Within DFT (r2SCAN), Li4SrN2 (space group R-3m, No. 166) is found to have a formation energy per atom of -0.48 eV per atom. Within DFT (r2SCAN), LaPtB (space group I41md, No. 109) is found to have a formation energy per atom of -0.69 eV per atom. Within DFT (r2SCAN), BaSrSnO4 (space group C2/m) is found to have a formation energy per atom of -2.61 eV per atom. Ba2CdBi2 (space group Ibam, No. 72) was studied in DFT-PBEsol, where its formation energy per atom equals -0.78 eV per atom. Within vdW-DF-cx, MgSnO3 (space group R3c, No. 161) is found to have a formation energy per atom of -2.21 eV per atom. Within DFT (r2SCAN), NaV3C2O2 (space group P63/mmc, No. 194) is found to have a formation energy per atom of -1.41 eV per atom. RbTaF5 (space group C2/c, No. 15) was studied in r2SCAN+rVV10, where its formation energy per atom equals -3.26 eV per atom. K4CoMo4O15 (space group P-3, No. 147) was studied in r2SCAN+U, where its formation energy per atom equals -2.07 eV per atom. Cl2O4 (space group Pnma, No. 62) was studied in r2SCAN+D4, where its formation energy per atom equals 0.15 eV per atom. RbCoCl3 (space group Pm-3m) was studied in hybrid DFT (HSE06), where its formation energy per atom equals -1.57 eV per atom. Within DFT (r2SCAN), CsNaCo4As4 (space group Amm2) is found to have a formation energy per atom of -0.33 eV per atom. ThTe2I2 (space group C2/m, No. 12) was studied in r2SCAN+rVV10, where its formation energy per atom equals -1.17 eV per atom. In experiments on NaBH4 (Fm-3m), the formation enthalpy is -183.4 kJ/mol (powder, 298.15 K, calorimetry of hydrolysis in aqueous HCl). NaBH4 (space group P63mc, No. 186) was studied in DFT-PBE, where its formation energy per atom equals -0.32 eV per atom. Within r2SCAN+rVV10, K2ReF6 (space group P-3m1, No. 164) is found to have a formation energy per atom of -2.80 eV per atom. Within DFT (r2SCAN), NiIn2Sn (space group P-3m1) is found to have a formation energy per atom of -0.11 eV per atom. Within r2SCAN+U, MnAs2O7 (space group P-1) is found to have a formation energy per atom of -1.47 eV per atom. When Li2WO4 (trigonal, R-3) is measured, the formation enthalpy is -1604 kJ/mol. Li2WO4-IV (space group C2/c) was studied in hybrid DFT (HSE06), where its formation energy per atom equals -2.26 eV per atom. double perovskite Cs2AgGaBr6 (space group Fm-3m, No. 225) was studied in HSEsol, where its formation energy per atom equals -1.26 eV per atom. PbS2O7 (space group C2/c, No. 15) was studied in r2SCAN+rVV10, where its formation energy per atom equals -1.45 eV per atom. Sn2RuBr6 (space group R-3, No. 148) was studied in vdW-DF-cx, where its formation energy per atom equals -0.52 eV per atom. Within DFT (r2SCAN), Pb3Tc4O12 (space group P4/mmm, No. 123) is found to have a formation energy per atom of -1.49 eV per atom. Within hybrid DFT (HSE06), Sr4CaO5 (space group C2/m, No. 12) is found to have a formation energy per atom of -2.79 eV per atom. antiperovskite Lu3InN (space group Pm-3m) was studied in DFT (r2SCAN), where its formation energy per atom equals -1.14 eV per atom. Within HSEsol, Rb2InH3 (space group P-3m1, No. 164) is found to have a formation energy per atom of -0.17 eV per atom.